First-principles data

1. paraelectric strontium bismuth niobate: HSE06 hybrid DFT calculated least direct gap 3.46 eV [lab value: SrBi2Nb2O9 (Cmc21): band gap 3.43 eV (powder, UV-visible absorption edge)]
2. BaY2O4 (Pnma): Slack's formula on r2SCAN's elastic constants lattice thermal conductivity at 300 K by Slack's formula 4.7 W/(m K) [lab value: thermal conductivity 3.1 W/(m K) (orthorhombic, 298 K)]
3. NiVO₄ (Cmcm): r2SCAN+U density 4.30 g/cm³
4. Pr₄As₃Se (Cmmm), (201) surface: r2SCAN meta-GGA surface energy 0.65 J/m²
5. Ag₃SbO₄ (P4₁22), gap: HSE06, wavelength: 589, thickness: 500: r2SCAN with independent particles and HSE06's gap, where absorption reaches 1 per μm (remark: by direct transitions alone, 0.48 eV above the indirect gap) photon energy at which absorption reaches 1 per μm 1.67 eV
6. BaAl₃Si (I4mm), (110) surface: r2SCAN meta-GGA work function 3.40 eV
7. Dy₂MnPtO₆ (P2₁/c): r2SCAN+U (remark: 4f moments left out) net magnetic moment 0.00 μB per atom
8. β-strontium orthosilicate (P2₁/c): r2SCAN meta-GGA lattice thermal conductivity along a at 300 K by the Boltzmann equation in r2SCAN 1.63 W/(m K), lattice thermal conductivity along b at 300 K by the Boltzmann equation in r2SCAN 2.35 W/(m K), lattice thermal conductivity along c at 300 K by the Boltzmann equation in r2SCAN 1.61 W/(m K), free path beyond which half of the heat is carried at 300 K by the Boltzmann equation in r2SCAN 16.2 nm, mean lattice thermal conductivity with one isotope of each element at 300 K by the Boltzmann equation in r2SCAN 1.85 W/(m K), share of the heat-carrying phonons' scattering that is by four-phonon collisions at 300 K by the Boltzmann equation in r2SCAN 12.0 %
9. Sm2Ge2O7 (C2/m), (110) surface: r2SCAN meta-GGA (remark: 4f levels left out) ionization potential 6.46 eV
10. τ-MnAl (P4/mmm): r2SCAN, with independent particles film's extinction coefficient k at 365 nm 2.68, film's refractive index n at 365 nm 2.80
11. MgTiN₂ (R3̄m): HSE06 hybrid DFT calculated least direct gap 2.57 eV
12. GdV2O4 (Pnma), (001) surface: r2SCAN meta-GGA surface energy 1.72 J/m²
13. GaTa₄Te₄Se₄ (F4̄3m), wavelength: 633, thickness: 10: r2SCAN+rVV10 redness a* 4, yellowness b* 0.0, chroma C* 4, share of sunlight that a flat surface absorbs 66 %, transmittance of daylight through a film 10 nm thick 47 %, width of the hyperbolic range of photon energy 0.00 eV
14. La3O3Se (R-3), (11-23) surface: r2SCAN meta-GGA surface energy 0.55 J/m²
15. indium niobate (InNbO₄) (P2/c): r2SCAN meta-GGA calculated band gap 3.75 eV
16. LiCrGeO4 (Imma): HSE06 hybrid DFT calculated least direct gap 4.95 eV, calculated band gap with spin-orbit coupling 4.47 eV
17. MgHf₃Co₈ (P3m1): r2SCAN meta-GGA density 10.58 g/cm³, energy above competing phases 26 meV/atom, cohesive energy 5.09 eV/atom, states at Fermi level 1.02 per eV per atom
18. Cs₃MnF₇ (P4/mbm): HSE06 hybrid DFT calculated band gap 4.28 eV
19. BaCoRuP₂ (I4̄m2): linear response in r2SCAN electron-phonon coupling λ 0.24
20. Y2SnTe (R-3m), (10-17) surface: r2SCAN meta-GGA work function 4.06 eV
21. InTeS (P2₁), temperature: 900, bands: hse06, carriers: electrons, doping: 19: AMSET without the carriers' screening of phonons (r2SCAN's bands fitted to HSE06's, with spin-orbit coupling) mobility of electrons at 900 K by AMSET 7 cm²/(V s), mobility of electrons at 900 K by AMSET along the second-best axis 6 cm²/(V s), share of polar phonons in the pure crystal's scattering of electrons at 900 K 95 %, rate at which polar phonons scatter electrons in the pure crystal at 900 K 291.9 per ps, mobility with 10¹⁹ electrons per cm³ at 900 K by AMSET 6 cm²/(V s), conductivity with 10¹⁹ electrons per cm³ at 900 K by AMSET 10 S/cm
22. Na₂Mn₃O₇ (P1̄), (11̄0) surface: r2SCAN meta-GGA ionization potential 3.07 eV
23. ReAlGe (I4mm): an optimally tuned hybrid (PBE-based) tuned share of exact exchange at short range 9.0 %, spread of the Wannier function that it's tuned on 3.30 Å²
24. ScCo₃C (Pm3̄m): r2SCAN meta-GGA mean ε2 of the transitions between bands from 800 to 2500 nm 16.0, mean absorption of a small sphere in water from 700 to 1350 nm 5.2 μm² per μm³, mean absorption of a small sphere in water from 400 to 700 nm 10.6 μm² per μm³
25. MoTeSe (P3̄m1): phonons at Γ and the response to a field (r2SCAN+rVV10) static permittivity, as AMSET was given it 15.0, polar phonon's effective energy 29 meV
26. In₆Se₇ (P2₁/m): r2SCAN meta-GGA hole mass in the heaviest direction 0.78 mₑ, holes' distance to the next band at their edge 0.73 eV, holes' least distance to the next band, among the states near their edge 0.45 eV, distance from the holes' edge to the other spin's 0.00 eV
27. Ca₂CdAs₂ (Cmc2₁): r2SCAN meta-GGA density 4.46 g/cm³, energy above competing phases -54 meV/atom, cohesive energy 3.32 eV/atom
28. BaIrIn₂ (Cmcm): the Boltzmann equation for a metal (on r2SCAN's electron-phonon coupling, with PBEsol's spin-orbit correction) mean free path of electrons at 300 K in r2SCAN, with any correction for spin-orbit coupling 5.3 nm, phonon-limited resistivity at 300 K in r2SCAN, with any correction for spin-orbit coupling 48.30 μΩ cm, resistivity at 300 K of a square wire 8 nm wide in r2SCAN, with any correction for spin-orbit coupling 46.5 μΩ cm, Drude lifetime of the electrons at 300 K 9.6 fs, ratio of the highest to the lowest resistivity by direction in r2SCAN, with any correction for spin-orbit coupling 3.14, phonon-limited resistivity at 300 K along the best direction in r2SCAN, with any correction for spin-orbit coupling 31.64 μΩ cm
29. SrAg₂GeS₄ (I222), (010) surface: r2SCAN meta-GGA ionization potential 5.54 eV
30. Sr₂InOsO₆ (P2₁/c): r2SCAN meta-GGA formation energy -2.23 eV per atom
31. Ru₂O₅ (C2/c): r2SCAN, by a search for non-collinear orders net moment with spins free to turn 0.00 μB per formula unit
32. BaSrNiWO6 (F-43m), temperature: 300, mass of: O, mass: 4.0: Boltzmann equation in r2SCAN+U, with O's mass set to 4 (remark: without scattering by spins) lattice thermal conductivity along b at 300 K by the Boltzmann equation in r2SCAN+U, with one element's mass changed 3.97 W/(m K), lattice thermal conductivity along c at 300 K by the Boltzmann equation in r2SCAN+U, with one element's mass changed 3.97 W/(m K)